First-principles data

With r2SCAN, we obtain for MnP-type ZrTe a volume per atom of 24.8 Å3/atom. Experimentally, it has a volume of 24.20 Å³/atom (293 K, diffraction).